DFT results

Calculations on a sheet of ZrSnS4 (+2.4% uniaxial strain in its plane, at right angles to a shortest lattice vector, other dimensions held) with PET-MAD-S 1.6 (machine-learned potential) yield an elastic strain energy of 4.601 meV/atom and a uniaxial membrane stress (negative in compression) of 1.503 N/m.
With revPBE+D3(BJ), we obtain for wurtzite AlP (P63mc) a calculated Eg of 1.98 eV. In the lab, AlP (F-43m) shows a band gap of 2.45 eV (300 K).
Calculations on zircon-type gadolinium vanadate with PET-OMat-S (machine-learned potential) yield a cell volume per atom of 14.2 Å³/atom. Measurements on it find a volume of 13.86 Å³/atom (293 K, diffraction).
Calculations on boron nitride (P63/mmc, No. 194) (+3.6% equibiaxial strain in (0001), other strain components zero) with non-SCC DFTB+LJ (tight binding) yield a calculated Eg (direct) of 3.383 eV. Experiment gives BN (hexagonal layered, P63/mmc) a smallest direct gap of 6.36 eV (film, 300 K, photocurrent excitation spectroscopy).
Calculations on ZnCdSeTe (Pmm2) (-2% uniaxial strain along [010]) with DFT-PBEsol yield a length of lattice vector a of 4.269 Å, a length of lattice vector b of 4.199 Å, a lattice parameter c of 18.48 Å, a D_calc of 5.778 g/cm³, an average distance from each atom to its closest neighbor of 2.577 Å and a d_min(Se–first shell) of 2.487 Å.
Calculations on rutile TiO2 (P42/mnm) with GW (G0W0 from PBE) yield a calculated Eg of 3.09 eV. Experimentally, it has a band gap of 3.0 eV (rutile, direct).
Calculations on Mg2ZrGeO6 (R3, No. 146) with DFT-PBE (remark: doubtful) yield a harmonic average of the effective mass of holes over crystal directions of 1.745 m_e.
Calculations on Mg2SnSiN4 (I-4) (+1.5% uniaxial strain along [100]) with GW (G0W0 from PBE) yield a calculated Eg (direct) of 3.856 eV.